Simulation summary

Q: What does r2SCAN give for B on the Zn site in Rb2ZnPo2 (No. 72) (1 in every 6 substituted)?
A: The substitutional energy is 3.77 eV.

Q: What does MS-PBEl give for Ta_Ti in ZrTiSi₂O₈ (Cm, #8) (substituted fraction x = 1/4) (remark: doubtful: it includes the strain energy of another functional's geometry)?
A: The substitutional energy is 1.67 eV.

Q: What does HSE06 give for a LaPdZn₂Si(010) slab (Imm2, #44) (8.6 Å thick) (remark: doubtful: it includes the strain energy of another functional's geometry)?
A: The E_surf is 1.12 J/m².

Task: estimate the r2SCAN result for a FeZn₂(110) slab (I4/mmm, #139) (7.3 Å thick).
Answer: total magnetic moment per atom 0.87 μ_B/atom

Task: estimate the r²SCANh result for Ba₂InTaO₆ (barium indium tantalate) (Fm3̄m, #225).
Answer: calculated largest gap near EF 5.673 eV and calculated energy gap between occupied and unoccupied states 5.673 eV

Q: What does rVV10 give for an isolated sheet of PbSnS₂ (P2₁/c, #14) (2-layer slab)?
A: The E_vac − E_CBM is 3.31 eV.

Task: estimate the r2SCAN result for an YTiNbIr₂(100) slab (I4̄m2, #119) (8.6 Å thick).
Answer: average nearest-neighbor distance ⟨dNN⟩ 2.580 Å, extent of the slab's atomic coordinates along the surface normal 6.549 Å and shortest interatomic distance 2.370 Å

Task: estimate the HSE06 result for Cu substituting for Mo in A15 Mo3Sn (Pm-3n) (1 in 24).
Answer: average DOS within approximately ±0.4 eV of the Fermi level 0.445 states/eV per atom

Q: What does r2SCAN give for the (101) surface of Sr2Pd (I4/mcm) (7.6 Å film) (remark: doubtful: the cell's symmetry or starting geometry may have kept it from a lower structure)?
A: The average DOS within approximately ±0.2 eV of the Fermi level is 0.674 states/eV per atom.

Q: What does SG4 give for Sc₆ZnAl₅ (Cmmm, #65)?
A: The average DOS within approximately ±0.4 eV of the Fermi level is 0.520 states/eV per atom.

Q: What does r2SCAN give for a TiVO₄(001) slab (Pmma, #51) (9.4 Å thick)?
A: The total magnetic moment per atom is 0.17 μ_B/atom.

Task: estimate the PBEsol result for a Co₃Ni₈(100) slab (C2/m, #12) (3.8 Å thick).
Answer: total magnetic moment per atom 1.03 μ_B/atom

Task: estimate the EAM (force field) result for Cu₃Al₅ (C2/m, #12).
Answer: volume per atom 13.4 Å3/atom

Task: estimate the r2SCAN result for V_Sc⁰ (next to 1 Cu and 1 Ru) in Sc₈RuCu₂ (P1̄, #2) (33-atom host supercell).
Answer: largest displacement magnitude among host-lattice atoms 2.671 Å

Q: What does HSE06 give for a ZrTa₂Al₄(101) slab (I4/mmm, #139) (12.6 Å thick)?
A: The average DOS within approximately ±0.2 eV of the Fermi level is 0.379 states/eV per atom.

Q: What does PBEsol+DMFT give for Ag_Pd in SrPdPO₅ (C2/c, #15) (substituted fraction x = 1/4)?
A: The maximum dynamically screened moment of a d shell in the paramagnetic state is 0.956 μB and the instantaneous d-shell moment (maximum over sites) is 1.287 μB.

Q: What does rMS-RPBEl give for Sc3Ga2N5 (Immm)?
A: The calculated direct band gap is 1.323 eV.

Q: What does r²SCAN+rVV10 give for a neutral Mg vacancy (site 2 of 3) in SrMg6In6 (C2/m) (26-atom cell, from the pure elements) (remark: doubtful)?
A: The defect formation enthalpy ΔHf is 0.74 eV.

Task: estimate the r²SCAN-L result for a Ru₆Pt(112̄0) slab (R3̄m, #166) (4.0 Å thick) (remark: doubtful).
Answer: average DOS within approximately ±0.2 eV of the Fermi level 1.333 states/eV per atom

Task: estimate the LDA result for a (100)-oriented surface of NaCuF₃ (sodium trifluorocuprate) (Pnma, #62) (8.3 Å thick).
Answer: total magnetic moment per atom 0.00 μ_B/atom

Q: What does HSE06 give for B_C (next to 3 Hf and 3 V) in Hf₂VC₃ (P3̄m1, #164) (substituted fraction x = 1/12)?
A: The average DOS within approximately ±0.4 eV of the Fermi level is 0.238 states/eV per atom.

Task: estimate the HSEsol result for Cu₃P₂O₈ (R3, #146) (remark: not the ground state).
Answer: calculated energy gap between occupied and unoccupied states 3.234 eV and highest spin moment of any atom 0.770 μB
As measured, Cu3P2O8 (P-1) has an ordered moment of 0.68 μB (for Cu).

Q: What does r2SCAN give for In3Al2N3As2 (Cm)?
A: The average DOS within approximately ±0.4 eV of the Fermi level is 0.046 states/eV per atom.

Task: estimate the HSE06 result for Hf₂Al (P6₃/mmc, #194).
Answer: calculated band-gap energy 0.00 eV

Q: What does r²SCAN+SOC give for Nb₃IrPt₂ (P4/mmm, #123)?
A: The average DOS within approximately ±0.2 eV of the Fermi level is 0.627 states/eV per atom.

Q: What does PET-OMat-S (machine-learned potential) give for ZnAlGaSeTe₃ (P1, #1)?
A: The bulk elastic modulus is 31 GPa.

Q: What does r2SCAN give for Cu₃Si₂ (R3̄m, #166)?
A: The volume per atom is 12.2 Å3/atom.

Task: estimate the PET-OMat-S (machine-learned potential) result for Mg₂InAsN₄ (Pmn2₁, #31).
Answer: formation enthalpy -0.40 eV atom⁻¹

Task: estimate the r2SCAN result for Ti₂C (dititanium carbide) (P3̄m1, #164).
Answer: volume per atom 13.3 Å3/atom

Q: What does PBEsol give for Re substituting for Mo (8-fold site) in a sheet of MoSTe (1 in 12)?
A: The substitutional energy is 1.46 eV.

Q: What does r²SCAN+rVV10 give for a neutral Sr-on-Ca antisite (site 3 of 3) in SrCa5Ag6 (P2/m) (24-atom cell)?
A: The average DOS within approximately ±0.4 eV of the Fermi level is 0.655 states/eV per atom.

Q: What does r2SCAN give for Hf_Ca (9-fold site) in Ca₃Ni₂Ga₃ (P2₁/m, #11) (substituted fraction x = 1/12)?
A: The substitutional energy is 0.22 eV.